DFT results

GGA-PBEsol predicts that GeSi2O6 (C222) (remark: doubtful) has a hole effective mass (harmonic mean over directions) of 2.829 m₀.

SevenNet-l3i5 (machine-learned potential) predicts that NiPtSn2 (Pnnm) has a ΔHf of -0.42 eV/atom.

HSEsol predicts that the AlAs6GaIn4(010) surface (Cm) (18.9 Å film) has a theoretical minimum vertical band gap of 1.135 eV.

DFT-LDA predicts that an ultrathin sheet of As5PSi6 (remark: doubtful) has a valence band maximum below the vacuum level of 5.49 eV.

GGA-PBE predicts that Sb_S (site 3 of 7) in MoS7SeW3 (P3m1) (4.76% Sb) (remark: doubtful) has a cell spin magnetic moment of 0.174 Bohr magnetons and a maximum site-projected spin moment of 0.065 Bohr magnetons.

r2SCAN+D3(BJ) predicts that neutral Va_O (next to 3 Sn) in Mg2O8Sn3 (P63mc) (26-atom cell, from the pure elements) (remark: doubtful: it includes the strain energy of another functional's geometry) has an E_f of 4.59 eV.

optB86b-vdW predicts that As3Co4SbTi4 (P-43m) has a theoretical largest spacing between adjacent energy levels near the Fermi level of 1.200 eV and a theoretical energy gap between occupied and unoccupied states of 1.200 eV.

GGA-PBEsol predicts that the AgCo2Ir(110) surface (Pmmm) (8.5 Å film) has a surface energy σ of 1.90 J m⁻².

rev-vdW-DF2 gives GeO3Ti (R-3) a hole effective mass (harmonic mean over directions) of 0.577 m₀.

PBE+D3 predicts that ZnSnBr6 (R3) has an elastic modulus C33 of 27.16 GPa, an elastic modulus C44 of 6.10 GPa and a ν (Hill average) of 0.275.

PBE+D3(BJ) predicts that Hf3SSe4Te (P3m1) has a unit cell dimension a of 3.714 Å and a c-axis lattice parameter of 18.45 Å.

DFT-LDA gives In_Si in CdNa2O4Si (C2221) (1 in 4) a cell spin magnetic moment of 1 Bohr magnetons and a maximum site-projected spin moment of 0.106 Bohr magnetons.

revPBE+D3 gives C substituting for N (site 2 of 2) in β-Si3N4 (P63/m) (6.25% C) a cell spin magnetic moment of 1 Bohr magnetons and a maximum site-projected spin moment of 0.550 Bohr magnetons.

GGA-PBEsol gives the Al4LaTi(11-20) surface (P6/mmm) (4.5 Å film) a mean NN distance of 2.787 Å, a separation of the film's two opposite outermost atomic planes of 2.441 Å and a shortest interatomic contact of 2.663 Å.

PW91 gives the (010) surface of TiGeO4 (Cmmm) (9.6 Å film) an E_vac − E_CBM of 6.69 eV.

r²SCAN gives the cubic GaSb(110) surface (17.3 Å film) an E_vac − E_CBM of 3.97 eV. Measurements on it find an electron affinity of 4.06 eV (single crystal, (110) face, photoelectric threshold minus gap).

GGA-PBE predicts that the GeNi2Si(010) surface (Pmc21) (16.9 Å film) (remark: doubtful: it includes the strain energy of another functional's geometry) has a surface energy σ of 2.07 J m⁻².

DFT-LDA predicts that the face-centered cubic Ni(311) surface (11.4 Å film) has a mean NN distance of 2.375 Å, a separation of the film's two opposite outermost atomic planes of 10.09 Å and a shortest interatomic contact of 2.342 Å.

GGA-PBEsol gives HfTiNbVO8 (Cm) a ΔHf of -2.90 eV/atom.

MACE-MPA-0 (machine-learned potential) gives the MgO2Zn(010) surface (Pmmn) (4.2 Å film) a surface energy σ of 0.70 J m⁻².

GGA-PBE predicts that a (001) film of In (about 13 Å thick, with Ag for the outermost In) (remark: doubtful) has an E_vac − EF of 4.16 eV.

r²SCAN predicts that the Co2Ge2Y(100) surface (I4/mmm) (3.9 Å film) has an average DOS within approximately ±0.2 eV of the Fermi level of 0.894 states/eV per atom.

PET-OMat-S (machine-learned potential) predicts that the N2NbTa(010) surface (Imm2) (4.3 Å film) has a surface energy σ of 3.12 J m⁻².

GGA-PBEsol predicts that Cu substituting for Ni (site 2 of 3) in Fe7CoNi6 (P4/mmm) (16.7% Cu) has a unit cell dimension a of 2.468 Å, a c-axis lattice parameter of 24.89 Å, an avg. dopant–NN distance (12 neighbors) of 2.524 Å and a volume change per atom of 0.848 %.

GW (G₀W₀@PBE) predicts that AlAs2In3P2 (Fmm2) has a theoretical band gap of 1.19 eV.

GGA-PBEsol gives neutral Mo_i in Mo4SSe7 (Pm) (24-atom cell) a theoretical energy gap between occupied and unoccupied states of 0.000 eV.

GGA-PBEsol predicts that neutral Va_N in Ca2HN (P-3m1) (36-atom cell, from the pure elements) has an E_f of 3.26 eV.

SCAN predicts that a neutral Zn vacancy (site 1 of 3) in MgHgZn3S5 (Cm) (30-atom cell, from the pure elements) (remark: doubtful: it includes the strain energy of another functional's geometry) has an E_f of 4.34 eV.

HSE06@PBE predicts that the high-pressure rhombohedral ClKO3(11-20) surface (8.6 Å film) has a theoretical band gap of 6.73 eV. Experiment gives bulk ClKO3 (P21/m) a band gap of 8.0 eV (reflection and photoemission yield spectra).

GGA-PBEsol predicts that the AuCuSn2(001) surface (Pnnm) (6.4 Å film) has a mean NN distance of 2.658 Å, a separation of the film's two opposite outermost atomic planes of 4.359 Å and a shortest interatomic contact of 2.612 Å.

MACE-MPA-0 (machine-learned potential) gives the LiPt(11-20) surface (P-6m2) (6.9 Å film) a surface energy σ of 1.50 J m⁻².

WC predicts that neutral Va_Ge (next to 4 Si) in Ge2Si (I-4m2) (30-atom cell, Si-rich) (remark: doubtful: it includes the strain energy of another functional's geometry) has an E_f of 3.56 eV.